Computed values

BaNi2F6 (P-31m) by r2SCAN+U → net magnetic moment μ 0.44 μB/atom
orthorhombic gadolinium copper germanide (Gd₃Cu₄Ge₄) (No. 71) by r2SCAN → net magnetic moment μ 0.00 μB/atom
rhombohedral barium palladium oxide (BaPd₄O₈) (No. 166) by r2SCAN → net magnetic moment μ 0.00 μB/atom
cubic manganese tin carbide (Mn₃SnC) (No. 221) by r2SCAN → net magnetic moment μ 0.00 μB/atom; vs experimental value: saturation moment per atom = 0.234 μB (cubic antiperovskite, powder, 5 K, SQUID magnetization)
monoclinic chromium manganese nitride (Cr₂Mn₅N₂) (No. 12) by r2SCAN → net magnetic moment μ 0.00 μB/atom
orthorhombic BaLa₁₄Y intermetallic (No. 38) by r2SCAN → net magnetic moment μ 0.00 μB/atom
tetragonal Ti₄Mn₃Co intermetallic (No. 123) by r2SCAN → net magnetic moment μ 0.20 μB/atom
monoclinic actinium manganese iodide (AcMn₂I₈) (No. 12) by r2SCAN+U+rVV10 → net magnetic moment μ 0.00 μB/atom
orthorhombic V₂PdPt intermetallic (No. 65) by r2SCAN → net magnetic moment μ 0.00 μB/atom
trigonal rubidium potassium mercury fluoride (RbKHgF₆) (No. 156) by r2SCAN → net magnetic moment μ 0.00 μB/atom
orthorhombic silver chromium hafnium selenide (AgCrHfSe₄) (No. 74) by r2SCAN → net magnetic moment μ 0.00 μB/atom
monoclinic rubidium sodium uranium bromide (Rb₂NaUBr₆) (No. 14) by r2SCAN+U → net magnetic moment μ 0.30 μB/atom
tetragonal manganese tungsten oxide (MnWO₄) (No. 119) by r2SCAN+U → net magnetic moment μ 0.00 μB/atom
Fr2Cu2Cl5 (Imma) by r2SCAN+rVV10 → net magnetic moment μ 0.07 μB/atom
monoclinic rubidium magnesium manganese chloride (RbMgMnCl₆) (No. 5) by r2SCAN+U+rVV10 → net magnetic moment μ 0.44 μB/atom
orthorhombic Sr₃Ag intermetallic (No. 63) by r2SCAN → net magnetic moment μ 0.04 μB/atom